Computed values

We ran r²SCAN on TaSc2C2Br in P-6m2, hexagonal and found that its theoretical band gap is 0.00 eV.
When TaLa3SeS6 in P63, hexagonal is calculated with HSE, the theoretical band gap is 2.38 eV.
When ZnPt3O6 in Cmmm is calculated with r²SCAN, the theoretical band gap is 0.55 eV.
When LaGdO3 in Pnma is calculated with HSE, the theoretical band gap is 6.13 eV.
When HgAg2SiSe3S in Cm, monoclinic is calculated with HSE, the theoretical band gap is 1.22 eV.
We ran DD-r2SCANH on Si4B4O7N4H2 in Pm, monoclinic and found that its theoretical band gap is 8.14 eV.
When In6As2Se5S in Pmm2, orthorhombic is calculated with HSE, the theoretical band gap is 1.27 eV.
When PaDyO4 in I41/amd, tetragonal is calculated with HSE (remark: 4f levels left out), the theoretical band gap is 4.46 eV.
We ran r2SCAN+rVV10 on KMgAs in P4/nmm and found that its theoretical band gap is 1.81 eV.
We ran HSE on Y7As3Se6 in R-3, rhombohedral and found that its theoretical band gap is 0.98 eV.
We ran HSE on MgLi2SiTe4 in Pmn21, orthorhombic and found that its theoretical band gap is 2.29 eV.
We ran rev-vdW-DF2 on CdIBr in Pmmn, orthorhombic and found that its theoretical band gap is 1.70 eV.
When ZnK6As2Te in R-3m, rhombohedral is calculated with HSE, the theoretical band gap is 1.62 eV.
We ran r²SCAN on GeSi35C36 in P3m1, trigonal and found that its theoretical band gap is 2.58 eV.
When Li2CdSiS4 in Pmn21 is calculated with r2SCAN+rVV10, the theoretical band gap is 3.24 eV. Experimentally, it has a band gap of 3.76 eV.
We ran DD-RSH-CAM with spin-orbit coupling on SiPoO4 in I41/amd, tetragonal and found that its theoretical band gap is 5.04 eV.